Simulation summary

C4H12F4O2S2Pb2 (P-1, #2), at 4.5 GPa
functional: rVV10
hole effective mass m_h* harmonically averaged over directions: 4.727 m₀

Na5NpO6 (C2/m), +1.5% biaxial strain in the (100) plane
functional: r2SCAN
remark: without LO-TO splitting
highest-frequency Γ mode without LO–TO splitting: 680 cm⁻¹

AuCuSc3 (P2/m, #10)
functional: SCAN
average DOS within approximately ±0.2 eV of the Fermi level: 0.782 states/eV per atom

Ti2CrCN2 (Fmm2)
functional: r²SCAN+rVV10
remark: doubtful: it includes the strain energy of another functional's geometry
formation energy from the elements: -1.35 eV per atom

In3Pt2Co (P-3m1, #164)
functional: r2SCAN
remark: doubtful
lowest optical-branch frequency at the BZ center (negative for an imaginary mode): 40.36 cm⁻¹

Ni4FeMn3 (P2/m, #10)
functional: PET-OMat-S (machine-learned potential)
B_0: 147 GPa

NaAs4N3O6 (P6/mmm, #191)
functional: MACE-MPA-0 (machine-learned potential)
remark: doubtful: it includes the strain energy of another functional's geometry
formation energy from the elements: -0.97 eV per atom

Pb4Hf3O10 (I4/mmm)
functional: PBEsol
formation energy from the elements: -2.43 eV per atom

ZrGa2-type Al2Ti, +2.25% biaxial strain in the (100) plane
functional: HSE06
volume per atom: 16.2 A^3/atom
experimental value: unstrained Al2Ti (Cmmm): volume = 16.09 Å³/atom (diffraction)

Au5Nb (Cmmm, #65), -1% biaxial strain in the (001) plane
functional: r2SCAN
longest Nb–neighbour distance in the first coordination sphere: 2.985 angstrom
out-of-plane strain normal to (001): 1.636 %

La4PdO7 (C2/m), +0.5% uniaxial strain along [001]
functional: HSE06
theoretical direct gap E_g,dir: 2.595 eV
strain energy: 0.103 meV per atom
applied uniaxial stress (σ > 0 for tension): 0.590 GPa

In4MgLiSr6 (C2/m, #12)
functional: PBEsol
average DOS within approximately ±0.4 eV of the Fermi level: 0.714 states/eV per atom

BiK3As6Se12 (P-3, #147), -1% uniaxial strain along [1-100]
functional: r2SCAN
unit cell dimension a: 9.774 angstrom
lattice parameter c: 7.909 angstrom
crystallographic density D_x: 4.348 g cm⁻³
average nearest-neighbor distance: 2.555 angstrom
min. K–1NN distance: 3.302 angstrom
longest K–neighbour distance in the first coordination sphere: 4.183 angstrom
experimental value: unstrained BiK3As6Se12 (P-3): a = 9.748, c = 7.652 Å (single crystal)

ZnRh5Co4 (P4/mmm, #123)
functional: PBEsol
formation energy from the elements: 0.02 eV per atom

β-SnS (Cmcm), +3% biaxial strain in the (001) plane, other dimensions held
functional: HSE12s
theoretical E_g: 0.88 eV
experimental value: unstrained SnS (herzenbergite, Pnma): band gap = 1.1 eV (indirect)

sodium chromate (Na2CrO4) (R-3, #148), +0.5% biaxial strain in the (0001) plane
functional: r2SCAN
strain energy: 0.160 meV per atom
average in-plane stress (tensile positive): 0.350 GPa

3R-CuYO2, +3% biaxial strain in the (0001) plane
functional: r2SCAN
volume per atom: 16.0 A^3/atom

BaSrNb4O12 (P2/m), +2.4% biaxial strain in the (100) plane, other dimensions held
functional: LDA
theoretical E_g: 2.34 eV
experimental value: unstrained Ba0.5Sr0.5Nb2O6 (alloy, P4bm): band gap = 3.4 eV (indirect, with tail to 2.6 eV, photoelectrolysis quantum efficiency)

Cu5NiRh4 (P3m1, #156), +0.5% biaxial strain in the (0001) plane
functional: PBEsol
volume per atom: 12.4 A^3/atom

GaCuBeSe3 (Cc, #9), -1% biaxial strain in the (001) plane
functional: PBE0
theoretical direct gap E_g,dir: 2.896 eV

MnSe (P63mc)
functional: HSE06
remark: not the ground state
magnetization M: 2.50 μ_B/atom

Cd3S2Te (Cm, #8), P1 order
functional: r2SCAN
theoretical E_g: 0.89 eV

C18H8N4Se2 (C2/m, #12), at 1 GPa
functional: HSE06+D3(BJ)
average DOS within approximately ±0.4 eV of the Fermi level: 0.065 states/eV per atom

antimony trisulfide (Sb2S3) (R-3c, #167), on the lattice of Sb2Se3
functional: HSE06
theoretical E_g: 1.65 eV
experimental value: unstrained Sb2S3 (Pnma): band gap = 1.7 eV (0 K)